tetragonal ordered Hf0.75Zr0.25O2 in I-42m, #121, V_O× (4-fold site), 24-atom cell by HSE06@PBE → theoretical largest spacing between adjacent energy levels near the Fermi level 3.472 eV, theoretical HOMO-LUMO energy gap ΔE_HL 2.140 eV
rhombohedral PdGa2Al2Ge (11-20) surface in R3m, #160, 8.6 Å film by PBEsol → average nearest-neighbor distance ⟨d_NN⟩ 2.528 angstrom, film thickness (nucleus to nucleus) 7.132 angstrom, minimum nearest-neighbour distance 2.484 angstrom
orthorhombic ordered ZnS0.6Se0.2Te0.2 in Imm2, #44 by r2SCAN (remark: doubtful) → m_h* (harmonic average over directions) 0.492 m₀
tetragonal AlPO4 in I-4, #82, Ga_Al, 1 in 5 by PBEsol → substitution energy 3.09 eV
ullmannite-type PdSbTe (001) surface, 6.6 Å film by LDA (remark: doubtful: it includes the strain energy of another functional's geometry) → surface energy γ 0.75 J/m²
rhombohedral SnPS3 in R-3, #148, sheet, 1 layer by PBE0@PBE → E_vac − E_CBM 3.51 eV
orthorhombic YSc2N3 (001) surface in Immm, #71, 4.9 Å film by PBEsol → E_vac − E_F 3.52 eV
In2GaS3, sheet by HSE06@PBE → ionization potential (IP) 6.87 eV
trigonal ordered Si0.5Sn0.25Ge0.25 in P31m, #157 by PBE (remark: doubtful: it includes the strain energy of another functional's geometry) → enthalpy of formation 0.10 eV/atom
FeB-type TiSi (001) surface in Pnma, #62, 7.5 Å film by LDA → surface energy γ 2.87 J/m²
Sc2Au2SnGe in P-4m2, Pb substituting for Au, 12.5% Pb by r2SCAN → cell length a 4.543 angstrom, unit-cell parameter c 6.456 angstrom, average distance from the dopant site to its 8 nearest neighbors 3.000 angstrom, atomic volume change ΔΩ/Ω_0 3.918 %
ZrTa5C6 in P-3m1, neutral C vacancy (site 3 of 3), 36-atom cell, from the pure elements by PBE (remark: doubtful) → E_f 0.13 eV
wurtzite InP (10-10) surface, 14.2 Å film by PBE → theoretical bandgap 1.20 eV [experimental value: InP (wurtzite, P63mc): band gap = 1.49 eV (nanostructure, 10 K, transient Rayleigh scattering)]
Li2BaSrF6 in P4/mmm by PBEsol → theoretical largest spacing between adjacent energy levels near the Fermi level 6.609 eV, theoretical HOMO-LUMO energy gap ΔE_HL 6.609 eV
tetragonal KMnP (100) surface in P4/nmm, #129, 7.6 Å film by PBE (remark: not the ground state) → E_vac − E_F 3.04 eV
monoclinic Ir2PtNiSi4 in Pm, #6 by PBE → cell length a 5.418 angstrom, unit-cell edge length b 3.495 angstrom, unit-cell parameter c 6.014 angstrom, ρ_calc 10.94 g/cm3, average nearest-neighbor distance ⟨d_NN⟩ 2.394 angstrom, mean interatomic distance between platinum and its 10 nearest neighbouring atoms 2.646 angstrom